Computed values

rock-salt aluminium nitride
functional: DFT-PBE
volume: 8.4 Å³/atom
expt.: AlN (P63mc): volume 10.43 Å³/atom (diffraction)

tetragonal ZnN2 in I4/mmm
functional: DFT-r2SCAN
DOS near E_F (about ±0.2 eV): 0.511 states/eV per atom
Fermi velocity averaged over the Fermi surface: 5.950 10⁵ m/s